Calculated properties

Compound	Symmetry	Case	Theory	Remark	Result	expt.
BaMgCu	P-6m2	-	BLYP	without LO-TO splitting	highest phonon wavenumber at q = 0 (without LO–TO splitting) 205 cm-1	-
cubic Pd₃Al	Pm3̄m	-	r2SCAN+D3(BJ)	-	D(E) averaged from about 0.2 eV below to about 0.2 eV above EF 0.722 states/eV per atom; Fermi-surface average of vF 3.822 10⁵ m/s	-
rhombohedral Zr₂SSeTe₂	R3m	-	optB88-vdW	-	theoretical electronic band gap 0.31 eV	-
rhombohedral Pt₂Ti₂GeSi	R3m	-	PBEsol	-	volume 16.9 A^3/atom	-
orthorhombic HfAgScS₄	Imma	-	HSE06	-	theoretical electronic band gap 1.56 eV	-
tetragonal B₂PAs	I4̄2d	-	vdW-DF2	-	formation energy from the elements -0.16 eV atom⁻¹	-
cubic BiRuTiLi	F4̄3m	-	LDA	without LO-TO splitting	highest phonon wavenumber at q = 0 (without LO–TO splitting) 390 cm-1	-
trigonal IrKSe₂	P3̄m1	-	optB88-vdW	-	theoretical smallest direct gap 1.099 eV	-
tetragonal ZrSiO₄	P4/nbm	-	PBEsol	without LO-TO splitting	highest phonon wavenumber at q = 0 (without LO–TO splitting) 887 cm-1	ZrSiO4 (zircon, tetragonal, I41/amd): highest zone-centre phonon = 1008 cm⁻¹ (Raman spectroscopy)
IrNiSi2	Pmm2	-	r2SCAN	-	D(E) averaged from about 0.2 eV below to about 0.2 eV above EF 0.272 states/eV per atom; Fermi-surface average of vF 5.636 10⁵ m/s; ħω_p (directional average) 4.790 eV; bulk resistivity × MFP, directional mean 14.80 10⁻¹⁶ Ω m²	-
tetragonal MgK₂SiS₄	I4̄2m	-	HSE06	-	a-axis length 7.763 Å; c 6.328 Å; density 2.254 g/cm3; average nearest-neighbor distance 2.442 Å	-
Rb2GeAs2	Ibam	-	rSCAN	doubtful: it includes the strain energy of another functional's geometry	formation energy from the elements -0.50 eV atom⁻¹	-
orthorhombic AlBN₂	Pmc2₁	-	LDA	-	theoretical electronic band gap 4.09 eV	-
trigonal CuAg₅	P3̄m1	-	LDA (VWN)	-	D(E) averaged from about 0.2 eV below to about 0.2 eV above EF 0.276 states/eV per atom	-
orthorhombic AuLuSrSTe₂	Cmcm	-	WC	-	theoretical electronic band gap 0.70 eV	-
In2Ga3P2As3	Imm2	+2% biaxial strain in the (001) plane	r2SCAN	-	strain-induced change in total energy 6.258 meV per atom; half-trace of the in-plane stress tensor (compression negative) 2.047 GPa	-